| Compound | Symmetry | Functional | Volume [Å³/atom] | expt. |
|---|---|---|---|---|
| ZrW<sub>2</sub> | Fd-3m, #227 | r²SCAN | 19 | volume = 18.36 Å³/atom (diffraction) |
| CaBi2ZrO6 | P-6m2 | r²SCAN | 16 | - |
| TlF | Pbcm, #57 | rev-vdW-DF2 | 22 | volume = 21.68 Å³/atom (diffraction) |
| TaNbO | P4mm, #99 | r²SCAN+D3(BJ) | 13 | - |